orthorhombic intermetallic NbMo2 (space group Fmmm, No. 69), (100) surface, t_film = 4.8 Å by DFT-PBE => work function Φ 3.67 eV
hexagonal intermetallic FePd (space group P63/mmc, No. 194), (10-10) surface, t_film = 9.2 Å by PET-OMat-S (machine-learned potential) => E_surf 1.53 J m-2
luzonite-type Al0.25Ga0.75As by HSEsol => calculated band-gap energy 1.30 eV [measured: Al0.25Ga0.75As (alloy, F-43m): band gap = 1.81 eV (film, 300 K, direct, reflectivity)]
tetragonal lithium copper bromide (LiCuBr2) (space group P-4m2, No. 115), 2D form, number of layers: 1 by PBE+D3(BJ) => cleavage energy E_cl 0.29 J m-2
fcc Ni, substitutional Ag (AgNi), site fraction 1/27 by RPBE => average DOS within approximately ±0.4 eV of the Fermi level 1.513 states/eV per atom, degree of spin polarisation around E_F -70.34 %, total spin magnetic moment of the cell 16.6 μB, maximum local spin moment 0.669 μB
tetragonal intermetallic RhNiPb4 (space group I422, No. 97) by PET-OMat-S (machine-learned potential) => elastic stiffness coefficient c44 14.51 GPa, ν_H 0.362, longitudinal wave velocity of the polycrystalline aggregate 2.829 km s⁻¹, shear sound speed (polycrystalline) 1.315 km s⁻¹, Debye temperature Θ_D from the average sound velocity 156.0 K
TiSiC2 (space group R3m) by DFT-PBE => volume 11.8 Å^3/atom
tetragonal tantalum vanadium carbide (TaVC2) (space group P4/mmm, No. 123), (110) surface, t_film = 8.6 Å by PW91 (remark: doubtful: it includes the strain energy of another functional's geometry) => E_surf 1.40 J m-2
tetragonal intermetallic TiRhCu2Al8 (space group P422, No. 89), neutral O in an interstitial position (O_i), pure-element reservoirs, 24-atom supercell by DFT (LDA) (remark: doubtful: it includes the strain energy of another functional's geometry) => formation energy -4.59 eV
trigonal intermetallic MnCo2 (space group P-3m1, No. 164) by WC => ΔH_f 0.05 eV per atom
rhombohedral zirconium carbide (Zr3C2) (space group R-3c, No. 167) by PET-OMAD-S (machine-learned potential) => Hill shear modulus 80.44 GPa, Hill-averaged Young's modulus 207.2 GPa, elastic stiffness coefficient c11 266.9 GPa, elastic stiffness coefficient c12 128.0 GPa, elastic stiffness coefficient c13 93.42 GPa, elastic stiffness coefficient c33 300.4 GPa
monoclinic S1 Se1 Sn1 (space group C2/m, No. 12), 2D form, 2-layer-thick film by PBE0@PBE => calculated band-gap energy 2.23 eV [measured: S1 Se1 Sn1 (alloy, P-3m1): band gap = 1.59 eV (nanostructure, diffuse reflectance)]
monoclinic Cl2 Nb1 S2 (space group C2/m, No. 12), 2D form, number of layers: 1 by PBE0@PBE => electron affinity 3.10 eV
orthorhombic indium cadmium tin oxide (In2CdSnO4) (space group Pmm2, No. 25) by DFT-PBEsol => lattice parameter along the a axis 3.570 Å, b-axis length 7.642 Å, unit-cell parameter c 4.728 Å
CsCrP2Te7 (space group C2) by DFT-PBE => maximum local spin moment 2.828 μB
Sc2InAlN4 (space group Pmm2), Cd substituting for Al, 1 in 4 by B3LYP => calculated energy gap between occupied and unoccupied states 0.000 eV